With DFT (PBE), we obtain for In3Al2GaP3As3 in Cm (uniaxial strain ε = -2% along [001]) a volume of 24.9 Å³/atom. Calculations on Gd4NSe3Cl3 in P6_3mc with PBE+U yield a lattice constant a of 9.324 Å and a lattice constant c of 6.967 Å. Calculations on scandium aluminum indium nitride (Sc3Al2InN6) in P-1 (P-1-ordered, unlike-pair fraction 36%) with PBE0 yield a computed band gap of 3.26 eV. Calculations on cubic perovskite AgTaO3 with DFT (PBEsol) yield an electron effective mass of 0.32 m_e. With DFT (PBEsol), we obtain for PtPdSe4 in P21/c (-1.6% uniaxial strain along [001]) an energy relative to the unstrained cell of 3.212 meV/atom and a uniaxial stress, positive in tension of -2.880 GPa. With LDA (VWN), we obtain for CdI2-type VTe2 (uniaxial strain ε = +1% along [0001]) a density of states within about 0.2 eV of the Fermi level of 0.896 states/eV per atom, a mean Fermi velocity of 2.902 10⁵ m/s and a largest spin moment on one atom of 0.000 μB. With r2SCAN meta-GGA, we obtain for titanium molybdenum silicide (TiMoSi4) in P2_1/m a density of states within about 0.4 eV of the Fermi level of 0.403 states/eV per atom. Calculations on In2GaAlSbAs3 in Pmm2 (+2% uniaxial strain along [010]) with DFT (PBEsol) yield a volume of 27.0 Å³/atom. With HSE06 hybrid DFT, we obtain for barium ruthenium tin oxide (Ba2RuSnO6) in P4/mmm (uniaxial strain ε = +2% along [100]) a largest spin moment on one atom of 1.479 μB. Calculations on CdGa2O4 spinel with SevenNet-0+D3(BJ) (machine-learned potential) yield a shear modulus (Hill average) of 48.04 GPa, a Young's modulus (Hill average) of 131.7 GPa, an elastic constant C11 of 199.8 GPa, an elastic constant C12 of 153.7 GPa, an elastic constant C44 of 78.16 GPa and a Poisson's ratio (Hill average) of 0.370. With rev-vdW-DF2, we obtain for Pb8SSe7 in Amm2 a density of 8.005 g/cm³, a mean distance to the nearest neighbour of 3.026 Å, a lattice constant a of 12.29 Å, a lattice constant b of 8.695 Å, a lattice constant c of 8.705 Å and a mean distance from the Pb site to its 3 nearest neighbours of 3.045 Å. Calculations on zinc-blende CdTe (-1.2% equibiaxial strain in (001)) with PBE+D3(BJ) yield a lowest optical phonon at the zone centre (negative if imaginary) of 147.6 cm⁻¹. With revPBE, we obtain for NiCu intermetallic in P-6m2 a computed band gap of 0.00 eV. With DFT (PBE), we obtain for PbZrO2I2 in P4mm (remark: doubtful: it includes the strain energy of another functional's geometry) a formation energy of -1.78 eV/atom. With rSCAN, we obtain for copper rhenium molybdenum oxide (Cu2ReMoO6) in R-3 a density of states within about 0.2 eV of the Fermi level of 0.548 states/eV per atom. With PBE+D3(BJ), we obtain for In4Se3S in P3m1 a bulk modulus of 26 GPa. Calculations on strontium titanium oxide (SrTiO3) in Amm2 (at the lattice parameters of BaTiO3) with HSEsol yield a computed band gap of 3.75 eV. Experimentally, unstrained SrTiO3 (perovskite) has a band gap of 3.2 eV (approximate value). Calculations on SnZnO2 in Pm with MACE-MPA-0+D3(BJ) (machine-learned potential) yield a volume of 14.5 Å³/atom. With PET-OMAD-S (machine-learned potential), we obtain for ScInO2Se in P2/m a volume of 16.6 Å³/atom. With DFT (PBE), we obtain for Li2TlAl in Fm-3m a density of states within about 0.2 eV of the Fermi level of 0.310 states/eV per atom, a shear modulus (Hill average) of 17.51 GPa, a Young's modulus (Hill average) of 44.82 GPa, an elastic constant C11 of 39.90 GPa, an elastic constant C12 of 31.01 GPa and an elastic constant C44 of 39.55 GPa. With HSE06 hybrid DFT, we obtain for cesium silver bismuth bromide (Cs2AgBiBr6) in P4/mmm a computed band gap of 0.00 eV. Measurements on Cs2AgBiBr6 (double perovskite, Fm-3m) find a band gap of 2.19 eV (earlier high-pressure experiment). Calculations on Al4NAs3 in Cmmm with DFT (PBE) yield a density of 4.423 g/cm³, a mean distance to the nearest neighbour of 2.320 Å, a lattice constant a of 7.221 Å, a lattice constant b of 10.04 Å, a lattice constant c of 3.589 Å and a mean distance from the Al site to its 6 nearest neighbours of 2.552 Å. Calculations on zinc-blende ZnSe in F-43m (+3.6% biaxial strain in the (001) plane) with DFT (PBEsol) yield a computed band gap of 0.95 eV. As measured, unstrained ZnSe (F-43m) has a band gap of 2.69 eV. Calculations on Ca2TiGeN4 in I-4 with DFT (PBE) yield a volume of 14.3 Å³/atom. Calculations on hafnium zirconium manganese germanide (HfZr2Mn2Ge6) in Pmmn with DFT (PBE) yield a magnetic moment of 0.35 μB/atom. With DFT (PBEsol), we obtain for ScAlN2 in C2/m (+3% biaxial strain in the (001) plane, other dimensions held) a lowest optical phonon at the zone centre (negative if imaginary) of 97.64 cm⁻¹, a mean electronic relative permittivity of 8.248 and a long-wavelength refractive index (mean over directions) of 2.872. With PET-OMat-S (machine-learned potential), we obtain for ZrVSiGe in Pmm2 a lowest optical phonon at the zone centre (negative if imaginary) of 134.9 cm⁻¹. With BLYP, we obtain for lutetium selenide (LuSe) in F-43m (remark: doubtful: it includes the strain energy of another functional's geometry) an energy relative to the rocksalt structure of 199.6 meV/atom. Calculations on ZrHf2NbN4 in Cmmm with MACE-MPA-0 (machine-learned potential) yield a volume of 11.6 Å³/atom. Calculations on a 2D slab of indium gallium sulfide (InGaS2) (biaxial strain ε_∥ = -1%) with DFT (PBEsol) (remark: doubtful) yield an electron affinity of 3.98 eV. Calculations on cadmium zinc oxide (CdZnO2) in R3m (uniaxial strain ε = +2% along [0001]) with DFT (PBE) yield a mean transverse strain of -0.718 %. Calculations on L12 Ni3Si with DFT (PBE) yield a bulk modulus of 212 GPa.